Simulation summary

Calculations on Cu3 Hf2 Li1 O6 in P6_3/mcm with r2SCAN+U yield a ΔEf of -2.40 eV/atom.
With HSE06, we obtain for Mg1 Na2 Nb4 O8 in R-3m a ΔEf of -2.42 eV/atom.
Calculations on Ge1 K1 Nb1 O6 Sr1 in F-43m with r2SCAN yield a ΔEf of -2.61 eV/atom.
With r2SCAN, we obtain for Zr2O in P-3m1 a ΔEf of -1.92 eV/atom.
With r2SCAN+rVV10, we obtain for arsenopyrite-type OsAsS a ΔEf of -0.45 eV/atom.
Calculations on Cd1 In1 Ni2 in Fm-3m with r2SCAN yield a ΔEf of -0.04 eV/atom.
With r2SCAN, we obtain for Ge1 Os1 Sc1 in P-62m a ΔEf of -0.69 eV/atom.
With r2SCAN, we obtain for Zn4SnP4 in P-4m2 a ΔEf of -0.24 eV/atom.
As measured, GaN (P63mc) has a formation enthalpy of -130 kJ/mol (a quantity whose measured values have been debated). Calculations on zinc-blende gallium mononitride in F-43m with r2SCAN yield a ΔEf of -0.65 eV/atom.
With r2SCAN, we obtain for Ca1 S4 Y2 in Fd-3m a ΔEf of -2.38 eV/atom.
With PBEsol, we obtain for In1 S2 Sn1 in R-3m a ΔEf of -0.42 eV/atom.
With r2SCAN, we obtain for Al1 Cs1 Si16 in Fd-3m a ΔEf of 0.01 eV/atom.
Calculations on As1 K1 O7 P2 in P-1 (NM calculation) with r2SCAN yield a ΔEf of -2.07 eV/atom.
Calculations on Mg3 N1 Sc2 in P-3m1 with r2SCAN yield a ΔEf of -0.71 eV/atom.
Calculations on C3 N2 Nb1 Ti4 in R3m with r2SCAN yield a ΔEf of -1.31 eV/atom.
Calculations on Sr4AlNbO8 in P21/c with r2SCAN+rVV10 yield a ΔEf of -3.26 eV/atom.
Calculations on Se3 Si2 in P-31m with r2SCAN yield a ΔEf of -0.46 eV/atom.
Calculations on Ga4BiSb3 in Pmn21 with r2SCAN yield a ΔEf of -0.17 eV/atom.
Calculations on Sr8Ni7H24 in Pm-3m with PBEsol yield a ΔEf of -0.51 eV/atom.
Experimentally, GeTe (R3m) has a formation enthalpy of -33.5 kJ/mol, or -0.174 eV/atom. Calculations on GeTe (germanium(II) telluride) in P6_3mc with r2SCAN+D4 yield a ΔEf of -0.01 eV/atom.
With r2SCAN, we obtain for Ge8 Ru1 Y4 in P-1 a ΔEf of -0.74 eV/atom.
Calculations on Bi1 Hf2 O7 Pr1 in P2_1 with r2SCAN yield a ΔEf of -3.19 eV/atom.
Calculations on Sc2B3 in Cmcm with r2SCAN yield a ΔEf of -0.77 eV/atom.
Calculations on Ti5Be2B8 in Amm2 with r2SCAN yield a ΔEf of -0.92 eV/atom.
With r2SCAN, we obtain for Hf2InC MAX phase in P63/mmc a ΔEf of -0.83 eV/atom.
With r2SCAN, we obtain for Bi1 Cs1 Sn1 in P6_3mc a ΔEf of -0.37 eV/atom.
Calculations on Hf2 In1 Pt2 Sb1 in I-42d with r2SCAN yield a ΔEf of -1.04 eV/atom.
With r2SCAN+rVV10, we obtain for Ba1 Be1 Si1 in P-6m2 a ΔEf of -0.25 eV/atom.
Calculations on Al2 Se4 Te1 in I4/m with HSE06+D3 yield a ΔEf of -0.70 eV/atom.
Calculations on Al2 Ga3 La2 O12 Y1 in I4_1/acd with r2SCAN yield a ΔEf of -3.06 eV/atom.
With r2SCAN+U, we obtain for Mg10 Ni9 O21 in P-3c1 a ΔEf of -2.05 eV/atom.
With HSEsol, we obtain for K1 S4 Sc1 Sn1 in C2/m a ΔEf of -1.36 eV/atom.